Compound; Space group; experiment; Theory; Remark; Result
Y2Mn2O7; Fd-3m; saturation moment per atom 0.4818 μB (powder, 5 K, magnetization versus field); DFT-r2SCAN; -; "largest atomic magnetic moment 2.58 μ_B; magnetization 0.58 T; lowest energy among non-FM spin configurations, referenced to FM 1 meV per magnetic atom"
HfNbO4; I4_1md; -; DFT-r2SCAN; -; "largest atomic magnetic moment 0.46 μ_B; magnetization 0.00 T"
Cu5FeGa2Rh4O13; P-6m2; -; r²SCAN+U; the magnetic order is undecided; "largest atomic magnetic moment 3.58 μ_B; magnetization 0.00 T"
CaCoMgS4Sn; Cmc2_1; -; DFT-r2SCAN; -; "largest atomic magnetic moment 2.22 μ_B; magnetization 0.00 T; lowest energy among non-FM spin configurations, referenced to FM -56 meV per magnetic atom"
Fe3GaO6; Pna2_1; -; DFT-HSE06; -; "largest atomic magnetic moment 3.95 μ_B; magnetization 0.55 T; lowest energy among non-FM spin configurations, referenced to FM -162 meV per magnetic atom"
Mo2SiO6; P21; -; DFT-r2SCAN; -; "largest atomic magnetic moment 0.29 μ_B; magnetization 0.00 T; unsigned degree of spin polarisation at EF 15 %"
Ca3RuInP4; P4/nmm; -; DFT-r2SCAN; the magnetic order is undecided; "largest atomic magnetic moment 0.13 μ_B; magnetization 0.02 T; unsigned degree of spin polarisation at EF 4 %"
BiO5Ru2; P4/mmm; -; r²SCAN+rVV10; -; "largest atomic magnetic moment 0.75 μ_B; magnetization 0.00 T; unsigned degree of spin polarisation at EF 0.00 %; lowest energy among non-FM spin configurations, referenced to FM -12 meV per magnetic atom"
H2HfMn2; I-4; -; DFT-r2SCAN; -; "largest atomic magnetic moment 2.77 μ_B; magnetization 0.00 T; unsigned degree of spin polarisation at EF 0.00 %; lowest energy among non-FM spin configurations, referenced to FM -99 meV per magnetic atom"
Mn4Os3Tc; P-6m2; -; DFT-r2SCAN; -; "largest atomic magnetic moment 3.35 μ_B; magnetization 0.00 T; unsigned degree of spin polarisation at EF 0.00 %; lowest energy among non-FM spin configurations, referenced to FM -249 meV per magnetic atom"
CoMn2O5; P2_1; -; r²SCAN+U; -; "largest atomic magnetic moment 2.61 μ_B; magnetization 0.42 T; lowest energy among non-FM spin configurations, referenced to FM -35 meV per magnetic atom"
AlB4BeMn4; I-4m2; -; DFT-r2SCAN; -; "largest atomic magnetic moment 1.98 μ_B; magnetization 0.00 T; unsigned degree of spin polarisation at EF 0.00 %; lowest energy among non-FM spin configurations, referenced to FM -70 meV per magnetic atom"